Computed values

formula  space group  system  theory  remark  result  experiment
WAs₂ (tungsten diarsenide)  C2/m  Au_W, 1 out of 12  r²SCAN+SOC  -  density of states within about 0.4 eV of the Fermi level 0.402 states/eV per atom  -
Sc₇Rh₂Se₂  Imm2  -  PET-OMat-S (machine-learned potential)  -  volume 20.5 Å³ per atom  -
TiGe₂ (titanium digermanide)  -  (0001)-oriented slab, thickness ≈ 11 Å  HSE12s  -  calculated band gap 0.00 eV  -
pyrite-type plumbic oxide  -  -  r2SCAN  -  formation energy -0.97 eV per atom  PbO2 (plattnerite, P42/mnm): formation enthalpy = -277.4 kJ/mol, or -0.9584 eV/atom (298.15 K)
PdPtGe  P4/nmm  -  LDA  -  density of states within about 0.4 eV of the Fermi level 0.186 states/eV per atom  -
Au₈CdInSb₆  Immm  -  r2SCAN  -  density of states within about 0.4 eV of the Fermi level 0.429 states/eV per atom; energy of mixing from Au4InSb3 and Au4CdSb3 in the Cmmm structure -1.086 meV/atom  -
NiVO₄  C2/c  neutral Va_O (3-fold site), 36 atoms per supercell, pure elements as reference  HSE06  doubtful: it includes the strain energy of another functional's geometry  formation energy -0.55 eV  -
PdSnSe₄  C2/m  As_Se (next to 2 Pd and 1 Sn), 1 out of 24  rVV10  -  substitution energy 0.65 eV  -
triclinic bismuth orthoniobate  -  Pt_Bi (7-fold site), doped with 25% platinum  DD-RSH-CAM  doubtful  calculated widest gap near the Fermi level 2.569 eV  BiNbO4 (P-1): optical gap = 3.36 eV (at an unstated temperature, by diffuse reflectance, on a polycrystal)
TmH₃ (thulium(III) hydride)  P6₃/mmc  -  PBEsol+SOC  -  density of states within about 0.4 eV of the Fermi level 1.337 states/eV per atom; largest spin moment on one atom 1.485 μB; largest orbital moment on one atom, in size 2.502 μB  -
NbTaSi₃C₅  P3m1  -  r2SCAN  -  density of states within about 0.4 eV of the Fermi level 0.248 states/eV per atom  -
VSn₂Se₆  R3̄  nanosheet, 2 ML  LDA  not the ground state; doubtful  work function 5.97 eV  -
MgSc₃Ir₂  P4/mmm  -  r²SCAN+SOC  -  density of states within about 0.2 eV of the Fermi level 0.386 states/eV per atom  -
Co3Pd2Ni5  Cm  -  PBEsol  -  density of states within about 0.4 eV of the Fermi level 1.266 states/eV per atom; spin polarisation near the Fermi level -66.74 %; largest spin moment on one atom 1.869 μB  -
In₃AlNP₃  Cm  -  HISS  -  calculated gap between filled and empty levels 0.120 eV  -
Y₃GeTe₂  C2/m  Lu_Y (site 2 of 2), 1 out of 18  rev-vdW-DF2  -  density of states within about 0.4 eV of the Fermi level 0.332 states/eV per atom  -